Simulation summary

ordered In0.5Al0.5P0.5Sb0.5 (Pmm2, no. 25) | r²SCAN0 | calculated lowest direct bandgap: 1.722 eV
In4Al2AsP5 (P3m1) | PET-MAD-S 1.6 (machine-learned potential) | Voigt–Reuss–Hill shear modulus: 33.21 GPa | Young's modulus (Voigt–Reuss–Hill average): 85.60 GPa | C11: 117.2 GPa | C12: 46.45 GPa | C13: 36.95 GPa | C33: 132.6 GPa
ordered Cs0.5Rb0.5CaAs (P4mm, no. 99) | r²SCAN+SOC | hole conductivity effective mass (directional harmonic mean): 1.003 m_e
ordered Mg0.25Zn0.75S0.625Se0.375 (P3m1, no. 156) | HSE06 hybrid DFT (remark: doubtful: it includes the strain energy of another functional's geometry) | formation energy per atom: -1.1 eV atom⁻¹
Zr2InAlC (P4/mmm, no. 123) | GGA-PBEsol | ρ_0 × λ (∥ c): 10.24 10⁻¹⁶ Ω m²
Cs2CaTeS (Ima2) | GGA-PBEsol | hole conductivity effective mass (directional harmonic mean): 1.014 m_e | ω_max(Γ) of the simulation cell: 290.3 cm-1
Ca3SiO (Imma), -2% biaxial strain in the (001) plane | r2SCAN meta-GGA (remark: without LO-TO splitting) | highest-frequency Γ mode without LO–TO splitting: 427 cm-1
ordered Hg0.4Zn0.6Se0.8Te0.2 (R3m, no. 160), -0.5% (0001) biaxial strain | r2SCAN meta-GGA | volume per atom: 26 Å³ per atom
ordered Ti3W0.5Mo0.5C2 (R3m, no. 160) | SOGGA | near-Fermi-level density of states (DOS, window half-width ≈ 0.4 eV): 0.749 states/eV per atom
TaCr2Mn (F-43m, no. 216), (111) biaxial strain, ε_∥ = +2.4%, ε_⊥ = 0 | GGA-PBEsol | min. optical phonon freq. at Γ (imag. as negative): 198.9 cm-1
ZrGe (Cmcm, no. 63), -1.5% (001) biaxial strain | HSE12 | volume per atom: 18 Å³ per atom
D019 MoRh3 (P6_3/mmc, no. 194) | HSE06 hybrid DFT (remark: without LO-TO splitting) | highest-frequency Γ mode without LO–TO splitting: 238 cm-1
ilmenite-type NaNbO3 (R-3) | r2SCAN meta-GGA | min. optical phonon freq. at Γ (imag. as negative): 165.3 cm-1 | mean high-frequency relative permittivity: 3.746 | long-wavelength index of refraction (isotropic average): 1.935 | double refraction (n_e − n_o): -0.385
Heusler TiCo2Al (Fm-3m, no. 225), uniaxial strain ∥ [110]: +2% | r2SCAN meta-GGA | near-Fermi-level density of states (DOS, window half-width ≈ 0.2 eV): 0.299 states/eV per atom | mean Fermi speed: 4.423 10⁵ m/s | spin polarization near E_F: 98.27 % | highest spin magnetic moment among all atomic sites: 0.831 μ_B | strain energy: 4.654 meV/atom | uniaxial normal stress (compression negative): 5.923 GPa [lab value: unstrained TiCo2Al (Fm-3m): ordered moment = 0.35 μB (for Co)]
Y4AuZn (P4/mmm, no. 123) | HSE06 hybrid DFT | C33: 89.39 GPa | C44: 38.61 GPa | Hill-averaged Poisson ratio: 0.238 | aggregate compressional wave velocity V_P: 4.067 km s⁻¹ | polycrystalline transverse sound velocity: 2.384 km s⁻¹ | Debye temperature Θ_D from the average sound velocity: 261.4 K
HfCo2Ga (Fm-3m, no. 225), uniaxial strain ∥ [111]: -3%, transverse dimensions constant | GGA-PBEsol (remark: without LO-TO splitting) | highest-frequency Γ mode without LO–TO splitting: 250 cm-1
CdPtSn2O6 (Cmmm, no. 65), uniaxial strain ∥ [001]: +1.5%, transverse dimensions constant | BLYP | near-Fermi-level density of states (DOS, window half-width ≈ 0.2 eV): 0.111 states/eV per atom | strain energy: 1.952 meV/atom | uniaxial normal stress (compression negative): 3.008 GPa
SrNiSeO6 (P312), at 6 GPa | SG4 (remark: doubtful) | static relative permittivity: 11
ordered Ba0.5Sr0.25Ca0.25Te (Cmmm, no. 65) | SevenNet-0 (machine-learned potential) | bulk modulus K: 29 GPa
AgAuBr2Cl2 (P-1) | HSE06+D3(BJ) | calculated energy band gap: 1.4 eV
ordered GeS0.2Se0.4Te0.4 (R3m, no. 160), -1% (0001) biaxial strain | GGA-PBEsol (remark: doubtful: the gap is so narrow that the bands may be crossed or inverted) | calculated energy band gap: 0.1 eV
MnAl (Pm-3m) | GW (G0W0@PBEsol) | calculated energy band gap: 0.0 eV
AuPd (Pmmn, no. 59) | r²SCAN+SOC (remark: doubtful) | mean Fermi speed: 3.904 10⁵ m/s
Ti4ZnInN2 (P-6m2), -2% uniaxial strain along [1-100] | HSE06 hybrid DFT | calculated energy band gap: 0.0 eV